Simulation summary

According to r2SCAN+rVV10, Ca2CuO3 (Immm) has a bulk modulus K of 129 GPa.
According to r2SCAN+rVV10, paralstonite barium calcium carbonate has a bulk modulus K of 69 GPa. As measured, BaCa(CO3)2 (P321) has a bulk modulus of 60 GPa (alstonite, earlier experiment).
At the r2SCAN level, HfTi2O6 (Pbcn) shows a bulk modulus K of 174 GPa.
According to r2SCAN, orthorhombic Ti3Ba3O8 (Cmmm) has a bulk modulus K of 158 GPa.
According to r2SCAN+rVV10, tetragonal AlAgSiSe4 (I-4) has a bulk modulus K of 41 GPa.
At the r2SCAN level, Dy2Pd4Ga3 (Cmce) shows a bulk modulus K of 123 GPa.
At the r2SCAN+U+rVV10 level, monoclinic CuZnO3H3Cl (P21/m) shows a bulk modulus K of 47 GPa.
At the r2SCAN level, rhombohedral BaNb2O11P2 (R-3m) shows a bulk modulus K of 86 GPa.
At the r2SCAN+rVV10 level, monoclinic ZrNi2Te3 (P21/m) shows a bulk modulus K of 33 GPa.
According to r2SCAN+rVV10, orthorhombic PbCa3Se4 (Pmmm) has a bulk modulus K of 54 GPa.
According to r2SCAN, orthorhombic NiTb2Si (Amm2) has a bulk modulus K of 79 GPa.
According to r2SCAN, triclinic Al6MnLu17O36 (P1) has a bulk modulus K of 173 GPa.